Compound; Symmetry; Method; Remark; Result; measured
beta-MoMgO4; C2/m; HSE06 hybrid DFT; -; "HSE06-calculated position of the strongest infrared absorption line 732 1/cm; maximum IR mode intensity calculated with HSE06 688 km/mol per formula unit; ΣI_IR/V (all modes, HSE06) 51.46 km/mol per Å³; HSE06-calculated ratio of the strongest infrared line's strength to the summed strength of all lines 17 %; highest Γ-point phonon frequency without LO–TO splitting (HSE06) 1018 1/cm"; -
MoMg3O6; R3; HSE06 hybrid DFT; with a line 95% as strong at 657 cm⁻¹; HSE06-calculated position of the strongest infrared absorption line 493 1/cm; -
NaCN2H; Pbcm; HSE06 hybrid DFT; -; "HSE06-calculated position of the strongest infrared absorption line 2202 1/cm; maximum IR mode intensity calculated with HSE06 1185 km/mol per formula unit; ΣI_IR/V (all modes, HSE06) 38.31 km/mol per Å³; HSE06-calculated ratio of the strongest infrared line's strength to the summed strength of all lines 51 %; highest Γ-point phonon frequency without LO–TO splitting (HSE06) 3515 1/cm"; -
ferroelectric orthorhombic HfO2; -; HSE06 hybrid DFT; with a line 96% as strong at 382 cm⁻¹; HSE06-calculated position of the strongest infrared absorption line 397 1/cm; -
Cu3MgO6H6Cl2; P-3m1; HSE06+D3; -; "HSE06-calculated position of the strongest infrared absorption line 3681 1/cm; maximum IR mode intensity calculated with HSE06 4997 km/mol per formula unit; ΣI_IR/V (all modes, HSE06) 53.92 km/mol per Å³; HSE06-calculated ratio of the strongest infrared line's strength to the summed strength of all lines 49 %; highest Γ-point phonon frequency without LO–TO splitting (HSE06) 3681 1/cm"; -
CaO2H2; P-3m1; HSE06+D3; -; "HSE06-calculated position of the strongest infrared absorption line 288 1/cm; maximum IR mode intensity calculated with HSE06 1236 km/mol per formula unit; ΣI_IR/V (all modes, HSE06) 38.41 km/mol per Å³; HSE06-calculated ratio of the strongest infrared line's strength to the summed strength of all lines 62 %; highest Γ-point phonon frequency without LO–TO splitting (HSE06) 3874 1/cm"; highest zone-centre phonon 3645 cm⁻¹ (brucite type, powder, infrared spectroscopy)